DFT results

Formula	Symmetry	Method	Remark	Highest phonon wavenumber at q = 0 (without LO–TO splitting) [cm⁻¹]	measured
orthorhombic bismuth trisulfide	-	r²SCAN+rVV10	without LO-TO splitting	305	-
Na2Li4Br3Cl3	P4mm	DFT (r2SCAN)	without LO-TO splitting	348	-
Sr6CaH12Br2	P-6	DFT (r2SCAN)	without LO-TO splitting	1086	-
Na3LiTi2O6	C2/m	hybrid DFT (HSE06)	without LO-TO splitting	663	-
Li3PS4	R3m	DFT (r2SCAN)	without LO-TO splitting	547	-
half-Heusler LiMgSb	F-43m	DFT (r2SCAN)	without LO-TO splitting	274	-
Na3VO4	R3c	DFT (r2SCAN)	without LO-TO splitting	852	-
cadmium hexacyanoosmate(II)	P-31m	r²SCAN+rVV10	without LO-TO splitting	2170	-
FeTiS	F-43m	DFT (r2SCAN)	without LO-TO splitting	314	-
orthorhombic silver rhodanide	-	DFT (r2SCAN)	without LO-TO splitting	2177	AgSCN (C2/c): highest zone-centre phonon = 2150 cm⁻¹ (powder, Raman)
NaOH	Cm	DFT (r2SCAN)	without LO-TO splitting	3771	-
perovskite NdTiO2N	-	DFT (r2SCAN)	without LO-TO splitting	799	-
BaHfN2	P4/nmm	DFT (r2SCAN)	without LO-TO splitting	717	-
TlPd2Se3	R-3m	r²SCAN+rVV10	without LO-TO splitting	241	-
LiTaO2	P6_3/mmc	DFT (r2SCAN)	without LO-TO splitting	694	-
K3NaF4	Pm-3m	DFT (r2SCAN)	without LO-TO splitting	253	-